In4GaAlP6 (Cm, monoclinic), uniaxial [100] strain of +3%, laterally clamped
functional: r²SCAN
mean electron mass: 0.11 electron masses

WMoO6 (Pmm2), -4.5% biaxial strain in the (001) plane, other dimensions held
functional: GGA-PBEsol
mean in-plane stress, positive in tension: -25.25 GPa

Ga6PAs5 (P3m1, trigonal)
functional: GFN1-xTB (tight binding)
volume: 23.7 Å³ per atom

pyrite-type HAlO2, ε_[001] = +1.6%, uniaxial
functional: SevenNet-l3i5 (machine-learned potential)
energy relative to the unstrained cell: 1.876 meV/atom
uniaxial stress, positive in tension: 5.355 GPa

wurtzite Si0.5Ge0.5
functional: GFN1-xTB (tight binding)
volume: 23.2 Å³ per atom

ordered Hf0.5Ti0.5 (R-3m, rhombohedral)
functional: revPBE
density of states within about 0.2 eV of the Fermi level: 1.610 states/eV per atom
mean Fermi velocity: 3.766 10⁵ m/s

Mo (P63/mmc)
functional: GGA-PBE
volume: 16.1 Å³ per atom
experiment: Mo (Im-3m): volume 15.57 Å³/atom (diffraction)

MoCo2Al (Fm-3m, cubic), ε_[001] = +3%, uniaxial
functional: LDA
calculated band gap: 0.00 eV

Mn2TlIn3O8 (R3m, rhombohedral)
functional: PBE+U
lattice constant a: 6.561 Å
lattice constant c: 15.76 Å

MnNbGe2 (P2_1, monoclinic)
functional: GGA-PBEsol
net moment: 0.50 μB per atom

NaCl-type SnS
functional: GGA-PBE
shear modulus (Hill average): 31.45 GPa
Young's modulus (Hill average): 79.16 GPa
elastic constant C11: 132.0 GPa
elastic constant C12: 15.98 GPa
elastic constant C44: 20.34 GPa
Poisson's ratio (Hill average): 0.259
experiment: SnS (Pnma): shear modulus 14.5 GPa (ultrasonic pulse echo), Young's modulus 39.6 GPa (ultrasonic pulse echo), Poisson's ratio 0.37 (ultrasonic pulse echo)

MgCd2ZnO4 (P3m1, trigonal), (10-10) biaxial strain, ε = +1.2%
functional: SevenNet-l3i5 (machine-learned potential)
energy relative to the unstrained cell: 1.900 meV/atom
mean in-plane stress, positive in tension: 1.721 GPa

HfZr3O8 (P-4m2)
functional: LDA
lattice constant a: 3.552 Å
lattice constant c: 10.22 Å
density: 7.472 g/cm³
mean distance to the nearest neighbour: 2.065 Å

W3Al (Pm-3n, cubic)
functional: LDA
lowest optical phonon at the zone centre (negative if imaginary): 127.3 cm⁻¹

cubic NdAlO3
functional: r2SCAN+rVV10
remark: not the ground state; doubtful: it includes the strain energy of another functional's geometry
energy of formation: -3.59 eV per atom
experiment: NdAlO3 (perovskite, R-3c): formation enthalpy -1794.1 kJ/mol (298 K)

ThBi2 (P4/nmm, tetragonal)
functional: r²SCAN
remark: without LO-TO splitting
top optical phonon: 110 cm⁻¹